First-principles data

Task: estimate the rSCAN result for SrAg₂Ga (R-3m, No. 166) (remark: doubtful: it includes the strain energy of another functional's geometry).
Answer: formation energy -0.26 eV/atom

Q: What does PBE+SOC give for Cu₃TaTe₃Se (R3m, No. 160) (under biaxial strain of +2.4% in the (10-10) plane)?
A: The theoretical smallest direct gap is 1.557 eV.

Task: estimate the DFT (PBEsol) result for Mg5Cd2O7 (C2/m) (-1% biaxial strain in the (001) plane).
Answer: theoretical smallest direct gap 2.470 eV

Task: estimate the DFT (PBEsol) result for In2Sb2PAs3 (Pmm2) (on the lattice of In2Al2PAs3).
Answer: density of states within about 0.2 eV of the Fermi level 0.425 states/eV per atom

Q: What does WC give for LuIn₃ (Pm-3m, No. 221)?
A: The density of states within about 0.2 eV of the Fermi level is 0.414 states/eV per atom.

Q: What does r2SCAN+rVV10 give for BaSrMg₄ (P6₃mc, No. 186) (remark: doubtful)?
A: The density of states within about 0.4 eV of the Fermi level is 0.741 states/eV per atom.

Task: estimate the SevenNet-0 (machine-learned potential) result for HfZrGe₂O₈ (P-4m2, No. 115).
Answer: volume 11.0 Å³/atom

Task: estimate the DFT (PBEsol) result for Ti₂HgN₂ (P4mm, No. 99) (under 15 GPa).
Answer: change in volume -11.46 %

Task: estimate the GFN1-xTB (tight binding) result for GaIn₅N₆ (P3m1, No. 156) (under biaxial strain of +3% in the (11-20) plane).
Answer: volume 17.1 Å³/atom

Q: What does DFT-LDA give for Zn₃STe₂ (I-4m2, No. 119)?
A: The theoretical smallest direct gap is 0.749 eV.

Task: estimate the DFT (PBEsol) result for Co₄Al₃Si (R3, No. 146) (under biaxial strain of +1.6% in the (0001) plane, other dimensions fixed).
Answer: density of states within about 0.2 eV of the Fermi level 0.857 states/eV per atom, spin polarisation near the Fermi level 1.62 % and largest spin moment on one atom 0.176 μB

In the lab, LaSi2 (I41/amd) shows a formation enthalpy of -44.4 kcal/mol (298 K).
Task: estimate the vdW-DF-cx result for LaSi₂ (I4/mmm, No. 139) (remark: doubtful: it includes the strain energy of another functional's geometry).
Answer: formation energy -0.25 eV/atom

Q: What does DFT (PBE) give for WFe₂B₃ (Cmcm, No. 63)?
A: The formation energy is -0.30 eV/atom.

Q: What does DFT (PBEsol) give for SiGe (P3m1, No. 156) (under 2 GPa)?
A: The volume is 21.0 Å³/atom.

Q: What does rVV10 give for LaVS4 (P2/m) (on the lattice of LaVSe4)?
A: The magnetic moment is 0.33 μB/atom.

Q: What does DFT (PBEsol) give for Ba₄ZrTiSn₂O₁₂ (I4/mmm, No. 139) (under biaxial strain of +1% in the (100) plane)?
A: The theoretical smallest direct gap is 1.953 eV.

Task: estimate the DFT (PBEsol) result for CdSnSTe (R3m).
Answer: formation energy -0.35 eV/atom

In experiments on unstrained Ti3O5 (C2/m), the volume is 10.93 Å³/atom (diffraction).
Task: estimate the DFT (PBEsol) result for Ti3O5 (C2/m) (-1% biaxial strain in the (100) plane).
Answer: volume 10.6 Å³/atom

Q: What does DFT-LDA give for Cd₆ZnS₇ (I-4m2, No. 119)?
A: The volume is 23.2 Å³/atom.

Task: estimate the LAK result for TaSiCSn (Pmm2, No. 25) (remark: doubtful: it includes the strain energy of another functional's geometry).
Answer: formation energy 0.63 eV/atom

Q: What does PBE+D3(BJ) give for Bi₄Te₃SSe₂ (Pm, No. 6) (-3% strain applied along the [001] axis)?
A: The longest distance from Bi to its first shell of neighbours is 3.261 Å and the mean transverse strain is 0.844 %.

Q: What does DFT (PBE) give for Co2AgPd (P-6m2)?
A: The density of states within about 0.4 eV of the Fermi level is 1.119 states/eV per atom, the spin polarisation near the Fermi level is -73.19 % and the largest spin moment on one atom is 1.936 μB.

Q: What does vdW-DF-cx give for W₂MoO₉ (Cmmm, No. 65) (remark: without LO-TO splitting)?
A: The highest zone-center phonon is 967 cm-1.

Task: estimate the DFT (r2SCAN) result for NaLiFe₂F₆ (Amm2, No. 38) (spins antiparallel between neighbouring (100) planes).
Answer: largest spin moment on one atom 3.623 μB